Simulation summary

Q: What does GGA-PBE give for SnSi4C5 in No. 160 ((0001) biaxial strain, ε = +3%)?
A: The relative change in the (0001) interplanar spacing is -0.656 %.

Q: What does r²SCAN give for rock-salt strontia (at a pressure of 10 GPa) (remark: without LO-TO splitting)?
A: The ω_max(Γ) is 270 cm-1.
Experimentally, SrO (Fm-3m) at ambient pressure has a highest zone-centre phonon of 224.2 cm⁻¹ (TO mode).

Task: estimate the PET-OMat-S (machine-learned potential) result for SrCaAsI in No. 25.
Answer: E_f -1.2 eV per atom

Task: estimate the MACE-MPA-0 (machine-learned potential) result for PtCoSi in F-43m.
Answer: V/N 14 Å3/atom

Q: What does GGA-PBE give for TaNbAs2O10 in No. 6?
A: The V/N is 14 Å3/atom.

Q: What does MACE-MPA-0 (machine-learned potential) give for Zr3Hf2O10 in No. 12?
A: The V/N is 11 Å3/atom.

Task: estimate the WC result for Ti4SiPd in No. 187 (lattice fixed to that of Ru4SiPd).
Answer: density of states within about 0.2 eV of the Fermi energy 0.807 states/eV per atom

Task: estimate the MACE-MPA-0 (machine-learned potential) result for SnReS2Se2 in No. 156 (remark: doubtful: it includes the strain energy of another functional's geometry).
Answer: E_f -0.1 eV per atom

Q: What does r²SCAN give for K4ZnBiAs in No. 160 ((10-10) biaxial strain, ε = +0.5%)?
A: The V/N is 41 Å3/atom.

Task: estimate the GGA-PBE result for CoCdO3 in No. 148.
Answer: V/N 11 Å3/atom

Task: estimate the GGA-PBE result for B1 potassium fluoride (+3.6% (111) biaxial strain, out-of-plane dimension fixed).
Answer: static dielectric constant ε0 8
In the lab, unstrained KF (NaCl type, Fm-3m) shows a static permittivity of 5.5 (infrared reflectivity oscillator fit).

Q: What does GGA-PBEsol give for SnPbSTe in R3m (on the lattice of HgPbSTe)?
A: The density of states within about 0.2 eV of the Fermi energy is 0.365 states/eV per atom and the mean magnitude of the group velocity on the Fermi surface is 3.908 10⁵ m/s.